Simulation summary

When neutral Ca$_\text{Mg}$ in ordered Ba$_{0.5}$Ca$_{0.5}$Mg$_{0.5}$Zn$_{0.5}$ (space group F$\bar{4}$3m) (32-atom cell) is calculated with r²SCAN, the mean outward relaxation of the nearest neighbours around the defect is 0.125 angstrom and the maximum atomic displacement in the host lattice is 0.168 angstrom. When F$_\text{O}$ (next to 3 Hf) in lead hafnate (space group P$\bar{1}$) (1 in 18) is calculated with r²SCAN, the calculated max. energy gap near E$_{F}$ is 2.620 eV and the calculated energy gap between occupied and unoccupied states is 0.000 eV. When undoped PbHfO3 (perovskite, Pbam) is measured, the band gap is 3.4 eV (optical measurement). We ran PBEsol on S$_\text{Cl}$ (site 1 of 2) in AuCs$_{4}$HCl$_{2}$ (space group P2/m) (1 in 8) and found that its cell spin magnetic moment is 1 Bohr magnetons and its maximum local spin moment is 0.445 Bohr magnetons. When neutral V$_\text{Pd}$ (next to 2 Fe and 10 Pd) in Pd$_{7}$Fe (space group Fm$\bar{3}$m) (32-atom cell, Fe-rich) is calculated with N12 (remark: doubtful: it includes the strain energy of another functional's geometry), the defect formation enthalpy ΔH$_{f}$ is 1.7 eV. We ran PBEsol on a neutral In-on-P antisite (site 5 of 5) in In2Al3P5 (space group Cm) (30-atom cell) (remark: doubtful) and found that its cell spin magnetic moment is 0.221 Bohr magnetons and its maximum local spin moment is 0.019 Bohr magnetons. We ran r²SCAN+rVV10 on zinc-blende ZnO and found that its calculated max. energy gap near E$_{F}$ is 1.086 eV and its calculated energy gap between occupied and unoccupied states is 1.086 eV. In experiments on ZnO (F-43m), the band gap is 3.27 eV (zinc blende). When Sn$_\text{Al}$ (site 3 of 7) in ordered Ga$_{0.125}$Al$_{0.875}$Sb (space group P3m1) (1 in 21) is calculated with r²SCAN, the substitution energy E$_{sub}$ is 1.2 eV. We ran optB88-vdW on Cu$_{4}$Ag$_{4}$Pt$_{5}$Ru (space group P1) (remark: doubtful: it includes the strain energy of another functional's geometry) and found that its ΔH$_{mix}$ relative to Pt$_{3}$Ag$_{2}$Cu$_{2}$ (C2/m) and Ru$_{3}$Ag$_{2}$Cu$_{2}$ (C2/m) is 8.347 meV atom⁻¹. We ran r²SCAN on Sb substituting for Bi in Cu3BiS4 (space group Pmn21) (1 in 4) and found that its DOS near E$_{F}$ (about ±0.4 eV) is 0.563 states/eV per atom. We ran r²SCAN on a thin film exposing the (10$\bar{1}$0) face of MgSr$_{5}$ (about 12 Å thick ({11-20} on the underlying hexagonal axes)) (remark: doubtful) and found that its DOS near E$_{F}$ (about ±0.2 eV) is 0.951 states/eV per atom. When Sn$_\text{Sb}$ in Cu$_{3}$SbTe$_{4}$ (space group Pmn2$_{1}$) (1 in 4) is calculated with HSE06 (remark: doubtful: it includes the strain energy of another functional's geometry), the substitution energy E$_{sub}$ is -0.8 eV. When the (010) surface plane of NiZrB$_{4}$ (space group Cmmm) (9.1 Å film) is calculated with HSE06, the DOS near E$_{F}$ (about ±0.2 eV) is 0.160 states/eV per atom. We ran Stillinger-Weber (force field) on HgZn3STe3 (space group Amm2) and found that its minimum optical phonon frequency ω$_{min}$ at the Γ point (imaginary modes negative) is 56.84 cm⁻¹. When Co3Cu (space group P4/mmm) is calculated with PBEsol, the second-order elastic constant C$_{12}$ is 103.2 GPa, the second-order elastic constant C$_{13}$ is 182.8 GPa, the second-order elastic constant C$_{33}$ is 275.3 GPa, the second-order elastic constant C$_{44}$ is 145.7 GPa, the maximum local spin moment is 1.651 Bohr magnetons and the Voigt-Reuss-Hill Poisson ratio ν$_{VRH}$ is 0.311. When Zr substituting for Ti in TiWRu3Co3 (space group P4mm) (1 in 4) is calculated with r²SCAN+rVV10+SOC, the DOS near E$_{F}$ (about ±0.4 eV) is 1.048 states/eV per atom. We ran r²SCAN on a neutral Cd-on-In antisite in spinel CdIn2Se4 (space group Fd-3m) (28-atom cell) and found that its mean outward relaxation of the nearest neighbours around the defect is 0.030 angstrom and its maximum atomic displacement in the host lattice is 0.034 angstrom. When neutral Va$_\text{V}$ (site 2 of 3) in V$_{3}$HfO$_{8}$ (space group Cm) (36-atom cell) is calculated with PBEsol, the DOS near E$_{F}$ (about ±0.4 eV) is 0.256 states/eV per atom, the spin polarization near the Fermi level is 69.42 %, the cell spin magnetic moment is 4 Bohr magnetons and the maximum local spin moment is 0.713 Bohr magnetons. When Cd substituting for Ga (next to 3 As and 1 Te) in Ga5As3Te3 (space group Pmm2) (1 in 15) is calculated with r²SCAN+D3(BJ)-ATM (remark: doubtful: it includes the strain energy of another functional's geometry), the substitution energy E$_{sub}$ is 0.4 eV. When a neutral Cd-on-Zn antisite (site 3 of 3) in CdZn5O6 (space group C2/m) (24-atom cell) is calculated with r²SCAN, the mean outward relaxation of the nearest neighbours around the defect is 0.103 angstrom and the maximum atomic displacement in the host lattice is 0.117 angstrom. When neutral Al$_\text{Sc}$ in full-Heusler AlAu$_{2}$Sc (32-atom cell) is calculated with r²SCAN, the mean outward relaxation of the nearest neighbours around the defect is -0.182 angstrom and the maximum atomic displacement in the host lattice is 0.182 angstrom. We ran r²SCAN on neutral V$_\text{N}$ (next to 1 Mo and 5 W) in ordered W$_{0.75}$Mo$_{0.25}$N (space group Pmn2$_{1}$) (32-atom cell, from the pure elements) and found that its defect formation enthalpy ΔH$_{f}$ is -0.1 eV. When a neutral O interstitial in Hf5SSe9 (space group P3m1) (45-atom cell, from the pure elements) is calculated with r²SCAN+D3(BJ)-ATM, the defect formation enthalpy ΔH$_{f}$ is -1.6 eV. We ran r²SCAN on a neutral Ge vacancy (4-fold site) in La2Rh4AlGe3 (space group P-4m2) (30-atom cell) and found that its DOS near E$_{F}$ (about ±0.4 eV) is 0.486 states/eV per atom. We ran HSE06 on the (10$\bar{1}$0) surface plane of Ag$_{7}$Au$_{2}$ (space group P$\bar{6}$2m) (13.7 Å film) and found that its DOS near E$_{F}$ (about ±0.2 eV) is 0.261 states/eV per atom. When BaZn2AlGe (space group I4mm) is calculated with r²SCAN, the DOS near E$_{F}$ (about ±0.2 eV) is 0.311 states/eV per atom. We ran HSE06 on HMnCl$_{3}$ (space group P$\bar{1}$) (remark: not the ground state) and found that its maximum local spin moment is 4.582 Bohr magnetons. We ran LDA on Cd$_\text{Ga}$ in GaIr$_{3}$Y$_{2}$Si$_{4}$ (space group P$\bar{4}$m2) (1 in 4) (remark: doubtful: it includes the strain energy of another functional's geometry) and found that its substitution energy E$_{sub}$ is 0.6 eV. When the (001) surface plane of InZn$_{2}$La (space group Pmma) (7.7 Å film) is calculated with r²SCAN+SOC (remark: doubtful), the DOS near E$_{F}$ (about ±0.2 eV) is 0.682 states/eV per atom. When Fe$_{4}$HfGe$_{6}$ (space group I$\bar{4}$2m) is calculated with r²SCAN, the volume is 14 Å^3/atom. When InRbBr$_{2}$ (space group C2/c) is calculated with optPBE-vdW (remark: doubtful: it relaxed to a cell whose proportions differ from the given one's by over 8%), the E$_{f}$ is -1.5 eV per atom. We ran r²SCAN on the (100) surface plane of IrTi$_{2}$Ge$_{2}$ (space group P4/mnc) (9.6 Å film) and found that its DOS near E$_{F}$ (about ±0.2 eV) is 0.525 states/eV per atom. We ran HLE17 on ordered ZrS$_{0.5}$Se$_{1.5}$ (space group P$\bar{1}$) and found that its calculated band gap is 0.7 eV.